crystal  symmetry  system  method  remark  result  measured
ScAuAg  I4mm  +1% uniaxial strain along [110]  DFT (LDA)  -  V/N 17.5 A^3/atom  -
Fr1 I2 K1  #166  -  BEEF-vdW  -  hole effective mass mh* harmonically averaged over directions 1.410 m0; G_VRH 4.80 GPa; modulus of elasticity (Hill average) 12.31 GPa; C11 14.97 GPa; C12 5.14 GPa  -
Ag4 Pd1 Pt4  #139  -  SG4  -  formation energy per atom 0.03 eV per atom  -
Cd1 Cu2 Ge1 S3 Se1  #8  -  DFT-PBEsol  -  bulk modulus B 76 GPa  -
Li2 S3 Se1 Ta2  #156  +0.75% uniaxial strain along [1-100]  hybrid DFT (HSE06)  -  theoretical lowest direct band-gap energy E_dir 1.690 eV  -
Cs2LiRhCl6  P-3m1  -  hybrid DFT (HSE06)  doubtful: it includes the strain energy of another functional's geometry  formation energy per atom -1.64 eV per atom  -
Hf2 Mg3 Sc6 Ti1  #65  -  vdW-DF-C09  -  formation energy per atom -0.01 eV per atom  -
Fe2 Ga3 Mn1  #65  -  DFT (r2SCAN)  -  average DOS within approximately ±0.2 eV of the Fermi level 0.472 states/eV per atom; near-EF spin polarization -39.03 %; maximum spin magnetic moment on a single atom 3.091 μ_B  -
B2 Co3 Ho1  #191  +3% uniaxial strain along [11-20], other dimensions held  hybrid DFT (HSE06)  -  theoretical E_gap 0.00 eV  -
Na1 P1 S2  #15  -  DFT (r2SCAN)  -  formation energy per atom -0.67 eV per atom  -
K2CaZn2Te4  C2/m  -  r2SCAN+SOC  -  formation energy per atom -1.11 eV per atom  -
S1 Se1 Te1 Zn3  #9  -  hybrid DFT (HSE06)  -  theoretical E_gap 2.23 eV  -
In  #63  -  BEEF-vdW  -  V/N 29.1 A^3/atom  In (I4/mmm): volume 26.14 Å³/atom (diffraction)
Cd2 O4 Sn1  #12  -  PET-OMAD-S (machine-learned potential)  -  bulk modulus B 83 GPa  -
K1 Li2 S4 Sb1  #121  +4.5% shear strain between [110] and [001]  v2-sregTM  -  theoretical E_gap 2.40 eV  -
Ba2NiLi  R3m  -  DFT-PBEsol  -  average DOS within approximately ±0.2 eV of the Fermi level 1.027 states/eV per atom; mean Fermi velocity ⟨vF⟩ 2.413 10⁵ m/s  -
Hg2 S1 Se4 Zn3  #160  -  Stillinger-Weber (force field)  -  V/N 24.3 A^3/atom  -
Cu1 Ti3  #223  on the lattice of Ti3Au  hybrid DFT (HSE06)  without LO-TO splitting  highest Γ-point phonon frequency 299 cm⁻¹  -
Cs4Ca2MgZnAs4  I-42m  -  DFT (r2SCAN)  -  CBM effective mass 0.20 m0  -
Ca1 Ge2 Y1  #38  -  DFT-PBEsol  -  average DOS within approximately ±0.2 eV of the Fermi level 0.560 states/eV per atom; mean Fermi velocity ⟨vF⟩ 3.647 10⁵ m/s; G_VRH 48.46 GPa; modulus of elasticity (Hill average) 117.6 GPa; polarization-averaged intraband plasma energy 3.337 eV; (ρλ)_avg over directions 19.05 10⁻¹⁶ Ω m²  -
Ac1 La1 S3 Se1 Tl2  #6  -  hybrid DFT (HSE06)  -  V/N 31.3 A^3/atom  -
WC-type RuB  -  +3.6% biaxial strain in the (11-20) plane  DFT (r2SCAN)  -  V/N 10.6 A^3/atom  -
Mg2 Pd1  #140  -  SevenNet-l3i5 (machine-learned potential)  without LO-TO splitting  highest Γ-point phonon frequency 243 cm⁻¹  -
wurtzite-derived Mg2PN3  -  -1% uniaxial strain along [001]  DFT (r2SCAN)  -  unit-cell parameter a 9.744 Å; b-axis lattice constant 5.671 Å; c lattice constant 4.660 Å; mass density 3.136 g/cm³; average nearest-neighbor distance 1.781 Å; minimum first-shell distance around P 1.619 Å  Mg2PN3 (Cmc21): a = 9.759, b = 5.635, c = 4.743 Å (diffraction, on the paper's own axes)
AuIrS2  R-3m  +2% uniaxial strain along [0001]  DFT (r2SCAN)  -  theoretical lowest direct band-gap energy E_dir 1.527 eV  -
Sb3AlN3P  P3m1  -  MACE-MPA-0 (machine-learned potential)  doubtful: it relaxed to a cell whose proportions differ from the given one's by over 8%; without LO-TO splitting  highest Γ-point phonon frequency 568 cm⁻¹  -
Ni2 V3  #139  -  BLYP  -  V/N 12.7 A^3/atom  -
Cs1 Ge1 I1 O6  #149  -  DFT-PBEsol  -  CBM effective mass 0.61 m0  -
GaAlO3  R3m  at 0.5 GPa  rev-vdW-DF2  -  unit-cell parameter a 3.032 Å; c lattice constant 19.32 Å; mass density 4.686 g/cm³; average nearest-neighbor distance 1.861 Å; minimum first-shell distance around Al 1.898 Å; largest Al–ligand distance in the first coordination shell 2.092 Å  -
Hf1 S1 Se1  #156  -  PET-OMat-S+D3(BJ) (machine-learned potential)  -  V/N 22.9 A^3/atom  -
Ag1 Ga1 Ir1 Rh1  #216  -  DFT-PBEsol  -  V/N 14.4 A^3/atom  -
ordered GaSe0.75S1.25  #1  -2.4% biaxial strain in the (001) plane  DFT-PBEsol  doubtful  static εr 12.9  -